Li2MgCrRe2B6P12 (space group Cm, no. 8) by HSE06 -> average volume per atom 13 Å³/atom
Cs5Rb4AuO (cesium rubidium gold oxide) (space group Cmcm, no. 63) by r2SCAN -> average volume per atom 74 Å³/atom
BaGe4O9 (space group P321, no. 150) by HSE06 -> average volume per atom 13 Å³/atom; vs measured: BaGe4O9 (P3): volume 13.17 Å³/atom (diffraction)
AuWTe4 (gold tungsten telluride) (space group P21/m, no. 11), without spin polarization by r2SCAN -> average volume per atom 30 Å³/atom